{"formula": "C3PbSi2", "sg": "#186", "case": "(11-20) plane strained biaxially by +3%", "xc": "HSE06@PBE", "calculated bandgap [eV]": 0.9}
{"formula": "BiLiO3", "sg": "#167", "measured": "BiLiO3 (Pccn): optical gap 1.63 eV (diffuse reflectance)", "xc": "HSE06+D3(BJ)-ATM", "calculated bandgap [eV]": 1.7}
{"formula": "Tl2ClI", "sg": "Amm2", "xc": "LDA", "calculated bandgap [eV]": 1.4}
{"formula": "hexagonal BN", "case": "+2% [11-20] uniaxial strain, lateral dimensions fixed", "measured": "unstrained BN (hexagonal, P63/mmc): band gap 6.4 eV (approximate)", "xc": "HSE06@PBE", "calculated bandgap [eV]": 4.7}
{"formula": "AsGaIn2P2", "sg": "#44", "xc": "r²SCAN", "calculated bandgap [eV]": 1.0}
{"formula": "O6Sn2TiZr", "sg": "#25", "case": "constrained to the Pb2ZrTiO6 lattice", "xc": "r²SCAN", "calculated bandgap [eV]": 1.8}
{"formula": "LaBi2O4Cl", "sg": "P4/mmm", "measured": "LaBi2O4Cl (P21/c): band gap 2.79 eV (powder, optical absorption edge)", "xc": "LDA", "calculated bandgap [eV]": 1.1}
{"formula": "fluorite-type H2Lu", "case": "+1.5% equibiaxial strain in (110), other strain components zero", "measured": "unstrained H2Lu (Fm-3m): band gap 0 eV (a metal, no gap)", "xc": "r²SCAN", "calculated bandgap [eV]": 0.0}
{"formula": "GaN4Sc3", "sg": "#166", "xc": "LDA", "calculated bandgap [eV]": 0.4}
{"formula": "ClIO", "sg": "#148", "xc": "PBE0@PBE", "calculated bandgap [eV]": 2.8}
{"formula": "CaPbS2", "sg": "P4/mmm", "xc": "HSE06@PBE", "calculated bandgap [eV]": 1.2}
{"formula": "PdPt3Si2", "sg": "#38", "case": "(010) plane strained biaxially by -1%", "xc": "WC", "calculated bandgap [eV]": 0.0}
{"formula": "Cl2CsI", "sg": "#166", "xc": "HSEsol", "calculated bandgap [eV]": 3.2}
{"formula": "AsMgO6V", "sg": "#8", "case": "at 3 GPa", "xc": "LDA", "calculated bandgap [eV]": 2.2}
{"formula": "LiI", "sg": "P63mc", "case": "+1.2% biaxial strain in the (0001) plane", "measured": "LiI (P63mc): optical gap 6.12 eV (film, exciton spectrum)", "xc": "GW (G0W0@PBE)", "calculated bandgap [eV]": 6.3}
{"formula": "Mg2S6TiZr", "sg": "#146", "case": "uniaxial strain ε = -3% along [11-20]", "xc": "HSEsol", "calculated bandgap [eV]": 1.8}
{"formula": "O4VW", "sg": "#65", "case": "+2% equibiaxial strain in (001), other strain components zero", "xc": "PBE", "calculated bandgap [eV]": 0.0}
{"formula": "Zn3HgSSe2Te", "sg": "Pm", "xc": "optB86b-vdW", "calculated bandgap [eV]": 0.0}
{"formula": "rhombohedral BaO3Ti", "measured": "BaO3Ti (perovskite, P4mm): band gap 3.3 eV (approximate)", "xc": "GW (G0W0@PBEsol)", "calculated bandgap [eV]": 4.3}
{"formula": "SrAl2HfO6", "sg": "R32", "case": "at 8 GPa", "xc": "HSE06@PBE", "calculated bandgap [eV]": 5.8}
{"formula": "PbS4Sn3", "sg": "#166", "case": "at 3 GPa", "xc": "LDA", "calculated bandgap [eV]": 0.0}
{"formula": "beta-BiI", "measured": "band gap 0.12 eV (at 316 K, by angle-resolved photoemission, on a single crystal)", "xc": "HSE06@PBE", "calculated bandgap [eV]": 1.2}
{"formula": "Ba2O6PbTi", "sg": "#123", "xc": "PBE", "calculated bandgap [eV]": 0.0}
{"formula": "alpha-Ga4GeO8", "case": "shear strain of +6.75% between the [010] and [001] directions", "xc": "PBEsol", "calculated bandgap [eV]": 2.2}
{"formula": "Bi4Se3Te3", "case": "two-dimensional crystal, biaxial strain ε∥ = +1.5%", "xc": "WC", "calculated bandgap [eV]": 0.7}
{"formula": "HfNb2O8Zr", "sg": "#8", "xc": "HSE06", "calculated bandgap [eV]": 0.0}
{"formula": "Cs4SnS4", "sg": "P-43m", "case": "-0.75% uniaxial strain along [110]", "xc": "HSE06@PBE", "calculated bandgap [eV]": 3.2}
{"formula": "Na2HfMoO6", "sg": "R3", "xc": "HSE06", "calculated bandgap [eV]": 3.1}
{"formula": "rock-salt RbH", "sg": "Fm-3m", "case": "-0.75% biaxial strain in the (001) plane", "measured": "unstrained RbH (Fm-3m): optical gap 4.91 eV (at an unstated temperature, by optical transmission)", "xc": "HSE06@PBE", "calculated bandgap [eV]": 3.8}
{"formula": "C4GeSi7", "sg": "#156", "xc": "r²SCAN", "calculated bandgap [eV]": 0.0}
{"formula": "Ga3AlAs4", "sg": "P3m1", "measured": "Ga0.75Al0.25As (alloy, F-43m): band gap 1.81 eV (film, 300 K, direct, reflectivity)", "xc": "HSEsol", "calculated bandgap [eV]": 1.4}
{"formula": "AlCr2O6V", "sg": "#146", "xc": "HSE06", "remark": "not the ground state", "calculated bandgap [eV]": 3.3}